First-principles data

PbFCl (F4̄3m) by PET-OMAD-S (machine-learned potential) -> softest optical mode frequency at q = 0 (negative if unstable) 34.02 cm^-1
WNbS₄, ultrathin sheet, biaxial strain ε_∥ = +0.8% by PBEsol -> E_vac − E_F 6.07 eV
Nb₂CoPb₃O₉ (Cm) by r2SCAN -> largest atomic spin magnetic moment 2.690 μ_B
ReMoSe₃S, ultrathin sheet, uniaxial strain ε_xx = +2.4%, x ∥ shortest lattice vector by PBEsol -> cell length a 6.472 Å, cell parameter along the b axis 11.10 Å, mean nearest-neighbour distance 2.454 Å, distance between the outermost atomic planes 3.554 Å, shortest Se–neighbor distance in the first coordination shell 2.484 Å, maximum first-shell Se–neighbour separation r_max 2.564 Å
Al₃Ga₃Ni₂Pt₂ (Pm) by LDA (VWN) -> density of states within about 0.2 eV of the Fermi energy 0.226 states/eV per atom
Ag₅MnEu₃ (R3̄) by PBE+U -> heat of formation -0.11 eV/atom
manganese sulfide (R3̄m) by WC+U -> net spin moment 0.00 μ_B/atom
CdMgTe₂ (R3m), under biaxial strain of +0.75% in the (0001) plane by GLLB-SC -> calculated lowest direct bandgap 2.362 eV
fct FePt by BLYP -> density of states within about 0.2 eV of the Fermi energy 0.621 states/eV per atom, average band velocity magnitude at E_F 5.207 10⁵ m/s, spin polarisation near the Fermi level -39.29 %, largest atomic spin magnetic moment 2.894 μ_B; vs lab value: ordered moment 2.8 μB (for Fe, by neutron diffraction, on a bulk sample)
Zn2STe (P3m1) by PBE -> bulk modulus B_0 46 GPa
TaLi₇O₆ (R3), under biaxial strain of +1.5% in the (0001) plane by PBEsol -> calculated lowest direct bandgap 4.534 eV
IrRu₃ (Imm2), under biaxial strain of -1.6% in the (100) plane by PBE -> volume per atom 13.6 Å^3/atom
Ti₃WHfC₅ (R3m), under biaxial strain of -0.5% in the (0001) plane by PBEsol -> density of states within about 0.2 eV of the Fermi energy 0.226 states/eV per atom, total energy per atom referenced to zero strain 0.972 meV/atom, mean in-plane normal stress in the tension-positive convention -3.035 GPa
L21 NiCo₂Ge by PBE -> volume per atom 11.4 Å^3/atom
IGZO (R3m), under biaxial strain of +2% in the (0001) plane by PBE+U -> effective mass of electrons 0.20 mₑ; vs lab value: unstrained InGaZnO4 (amorphous): electron mass 0.34 m_e
zirconium germanate (Pmma) by SevenNet-0 (machine-learned potential) -> volume per atom 12.9 Å^3/atom; vs lab value: ZrGeO4 (I41/a): volume 10.41 Å³/atom (diffraction)